[derived from AMSET without the carriers' screening of phonons (r2SCAN's bands fitted to HSE06's, with spin-orbit coupling), and from the phonons' Boltzmann equation (r2SCAN+rVV10)] ZnCd2HgMg4Sb16 in P1: peak p-type ZT at 600 K with the lattice thermal conductivity scaled from 300 K = 0.64
[r2SCAN+rVV10] Sb3AsO6 in P21: E_f = -1.40 eV/atom
[TASK] antifluorite Mg2Sn in Fm-3m: calculated min. direct gap minus Eg (TASK mGGA) = 2.20 eV
[HSE06, on the structure from r2SCAN+U] CuGd2O4 in I4/mmm: electronic contribution to the dielectric constant = 4.69 [experiment: electronic permittivity = 5.9 (single crystal, in the basal plane, 300 K, infrared reflectance)]
[r2SCAN+rVV10] Au2MgSiTe4 in I-42m: density = 6.59 g/cc, formation energy ΔEcp relative to the most competing phases = 103 meV atom⁻¹, cohesive energy (E_coh) = 3.25 eV/atom
[DFT-r2SCAN] GaP3N6 in P1: total magnetic moment per atom = 0.00 Bohr magnetons per atom
[r2SCAN+rVV10] Bi3SnSb6 in R3m: rms Fermi velocity = 6.79 10⁵ m/s, minimum plasma energy ħω_p over all directions = 2.77 eV, ρ0λ = 34.2 10⁻¹⁶ Ω m², best-axis ρλ product = 30.2 10⁻¹⁶ Ω m², ρλ along the worst axis = 46.7 10⁻¹⁶ Ω m², unscreened plasma frequency along a = 3.38 eV
[r2SCANh] SnPd3O8 in P21/c: calculated minimum vertical gap between the valence and conduction bands = 1.23 eV, density = 7.30 g/cc, formation energy ΔEcp relative to the most competing phases = 49 meV atom⁻¹
[Boltzmann equation in PET-MAD, on a structure that the potential relaxed and DFT didn't] MgSi8C8 in P-6m2, temperature: 300: wave-like tunneling fraction of κL at 300 K from the Boltzmann transport equation with a machine learning potential = 0.45 %, four-phonon scattering fraction for heat-carrying phonons at 300 K (BTE, MLIP) = 2.6 %, phonon MFP at 50% of cumulative κL at 300 K from the Boltzmann transport equation with an MLIP = 71.4 nm, phonon thermal conductivity along a at 300 K from the BTE with MLIP force constants = 117.88 W/(m K), BTE-calculated LTC along the b axis at 300 K using a machine-learning force field (MLFF) = 117.88 W/(m K), lattice thermal conductivity along [001] at 300 K obtained by solving the BTE with MLIP force constants = 30.99 W/(m K)
[phonons alone in r2SCAN, at 300 K] Nb2ZnAl5 in P4/mmm, spin-orbit: if heavy: electron-phonon resistivity ρe-ph at T = 300 K = 30.55 uOhm cm, electron λ_mfp (300 K, r2SCAN, any SOC correction applied) = 9.9 nm
[DFT-r2SCAN] Os4Ru3Mo in P-6m2: total magnetic moment per atom = 0.00 Bohr magnetons per atom
[r2SCAN+D4] Se6O11F2 in C2: density = 4.15 g/cc, formation energy ΔEcp relative to the most competing phases = 14 meV atom⁻¹
[anisotropic Eliashberg theory in r2SCAN] MoTi3C3 in Cmcm: Tc within anisotropic Migdal-Eliashberg theory at the r2SCAN level = 0.2 K
[DD-r2SCANH with spin-orbit coupling] Ti2GaLiO6 in R3: calculated energy band gap = 5.40 eV
[DFT-r2SCAN] Sn3Zr5O in P63/mcm: bulk modulus B0 = 130 GPa
[r2SCAN+rVV10] LiH in Fm-3m: smallest principal value of the conduction-band effective mass tensor = 0.31 m₀, electron effective mass in the heaviest direction = 0.31 m₀, absolute CBM offset between spin channels = 0.00 eV, effective hole mass mh* along the direction of smallest mass = 0.49 m₀, largest principal effective mass of holes = 0.49 m₀, energy separation between the VBM and the opposite-spin valence band edge = 0.00 eV